Simulation summary

| Crystal | Symmetry | System | Functional | Remark | Formation energy per atom [eV atom⁻¹] | measured |
|---|---|---|---|---|---|---|
| Sr5Si3 | I4/mcm | - | DFT-PBEsol | - | -0.43 | formation enthalpy -350 kJ/mol (powder, 298 K, Knudsen effusion mass spectrometry and weight loss) |
| Li2V3SbO8 | R-3m | - | PBE+U | - | -2.42 | - |
| KLaTi2O6 | P4/mmm | - | SevenNet-0+D3(BJ) (machine-learned potential) | - | -3.18 | - |
| HfZrIrP | Pm | - | TPSS | doubtful: it includes the strain energy of another functional's geometry | -1.07 | - |
| Al3P2Sb | Imm2 | - | MACE-MPA-0 (machine-learned potential) | - | -0.44 | - |
| Bi3AlO6 | R3 | - | SevenNet-l3i5 (machine-learned potential) | - | -1.55 | - |
| K2PbSnF6 | P4/mmm | - | WC | doubtful: it includes the strain energy of another functional's geometry | -2.37 | - |
| WMoS3Se | - | 2D sheet | DFT (LDA) | doubtful: it includes the strain energy of another functional's geometry | -0.93 | - |
| In5P2As2Sb | I-4m2 | - | DFT-PBE | - | -0.20 | - |
| GaAl3O6 | R32 | - | MACE-MPA-0 (machine-learned potential) | - | -2.86 | - |
| WSTe | P1 | - | vdW-DF-C09 | doubtful: it includes the strain energy of another functional's geometry | -0.50 | - |
| InGaAl4N6 | P3m1 | - | DFT-PBE | doubtful: it includes the strain energy of another functional's geometry | -0.87 | - |
| C14 TiZn2 | - | - | DFT-r2SCAN | doubtful: it includes the strain energy of another functional's geometry | -0.21 | - |
| Y2Se2Te | I-4m2 | - | DFT (LDA) | - | -1.49 | - |
| Ta4NbN5 | P-6m2 | - | DFT-PBE | doubtful: it includes the strain energy of another functional's geometry | -1.15 | - |
| HfTiN2 | P4/mmm | - | r2SCAN+rVV10 | - | -2.04 | - |